DFT results

compound & symmetry & case & functional & remark & result & observed \\
\hline
LaRhNiSnAs & P4/nmm & (100)-oriented surface, slab thickness = 8.6 Å & HSE06 & - & work function φ 4.06 eV & - \\
K₂AuI₂Br₃ & P1 & - & vdW-DF-cx & - & theoretical bandgap energy 0.79 eV & - \\
Sc₄BiAsSe₂ & P2/m & neutral vacancy on the selenium sublattice (site 2 of 2), supercell size: 32 atoms & LDA & - & electronic density of states near the Fermi level (within about 0.4 eV) 0.514 states/eV per atom & - \\
cubic perovskite cesium strontium fluoride & - & substitutional sulfur impurity at the fluorine site, 1 of 21 replaced & r2SCAN & doubtful: two programs disagree under PBEsol & max. atomic spin moment ms 0.786 μB & - \\
MgNiSn₂ & Cmmm & substitutional iron impurity at the nickel site, 1 of 9 replaced & PBEsol & - & substitution energy 0.93 eV & - \\
AlBiS2 & P2/c & (001) surface, 11.8 Å film & r2SCAN+SOC & doubtful: it includes the strain energy of another functional's geometry & E_surf 0.35 J/m2 & - \\
Pt₂Cu₅Ge & Pbam & (100)-oriented surface, slab thickness = 10.5 Å & r2SCAN & - & electronic density of states near the Fermi level (within about 0.2 eV) 0.306 states/eV per atom & - \\
AuAlS₂ & C2/c & (001)-oriented surface, slab thickness = 11.7 Å & mTASK & - & E_vac − E_VBM 5.71 eV & - \\
Mn3Sn & - & (10-10) film, about 9 Å thick, with Pt for the outermost Sn & HSE06 & - & electronic density of states near the Fermi level (within about 0.2 eV) 0.317 states/eV per atom; spin polarisation in the vicinity of the Fermi level -20.67 %; max. atomic spin moment ms 4.153 μB & - \\
NiSnBi & - & (11-20)-cut slab, approximately 8 Å thick, indexed in the ordered unit cell, with Sb on the outermost Sn sites & vdW-DF-cx & doubtful & electronic density of states near the Fermi level (within about 0.2 eV) 0.446 states/eV per atom & - \\
ordered Cs₀.₂Rb₀.₈I & R-3m & substitutional strontium impurity at the rubidium site (site 2 of 2), 1 of 12 replaced & HSE06 & - & theoretical maximum gap around the Fermi energy 4.486 eV; theoretical electronic gap between occupied and empty levels 0.000 eV & - \\
CoGeTe & Pbca & neutral Ge vacancy, 24-atom cell, from the pure elements & LDA & doubtful: it includes the strain energy of another functional's geometry & E_f 3.13 eV & - \\
FeCu₂Al₄ & R-3m & (0001)-oriented surface, slab thickness = 13.2 Å & PBEsol+SOC & doubtful & magnetic moment per atom 0.00 μ_B/atom & - \\
ordered Hf₀.₇₅Zr₀.₂₅Ru & Pmmm & - & r2SCAN & - & lattice constant a 3.242 Å; cell length b 4.573 Å; unit cell dimension c 9.150 Å & - \\
Ce₂NiGa₁₀ & I4/mmm & neutral nickel-on-gallium antisite (site 1 of 4), relative to the pure elements, supercell of 26 atoms & PET-OMat-S (machine-learned potential) & - & E_f -0.60 eV & - \\
Ba₃InSb₂O₉ & P-3m1 & neutral vacancy on the antimony sublattice, relative to the pure elements, supercell of 45 atoms & HSE06 & doubtful: it includes the strain energy of another functional's geometry & E_f 6.17 eV & - \\
Y₂Sc₂Sb₃Te & Cmmm & - & HSE06 & - & theoretical bandgap energy 0.00 eV & - \\
TiPt₄Se₁₀ & P-3m1 & substitutional bismuth impurity at the platinum site (site 1 of 2), 1 of 12 replaced & r2SCAN+D3(BJ)-ATM & - & electronic density of states near the Fermi level (within about 0.4 eV) 0.240 states/eV per atom & - \\
wurtzite indium phosphide & - & substitutional rhenium impurity at the indium site, 1 of 18 replaced & M05-2X & doubtful: the step to a band edge, which was taken from another method's bands, may not hold here & theoretical maximum gap around the Fermi energy 3.535 eV; theoretical electronic gap between occupied and empty levels 3.535 eV & InP (P63mc): band gap = 1.42 eV (nanostructure, 300 K, photoluminescence) \\
LaZr₂Ir₂ & I4/mmm & neutral iridium self-interstitial, relative to the pure elements, supercell of 25 atoms & PBEsol & - & E_f -0.15 eV & - \\
NbWMo6 & P4/mmm & neutral Mo vacancy (site 3 of 3), 32-atom cell, from the pure elements & r2SCAN & - & E_f 3.47 eV & - \\
BaMgPH & P4/nmm & - & HSE06 & - & theoretical bandgap energy 2.25 eV & - \\
Mg3Hf2TiN6 & C2/m & (100) surface, 6.6 Å film & r2SCAN+D3(BJ)+SOC & doubtful: it includes the strain energy of another functional's geometry & E_surf 1.57 J/m2 & - \\
SrCoNiP₂ & I-4m2 & - & MACE-MPA-0 (machine-learned potential) & - & ΔEf -0.81 eV per atom & - \\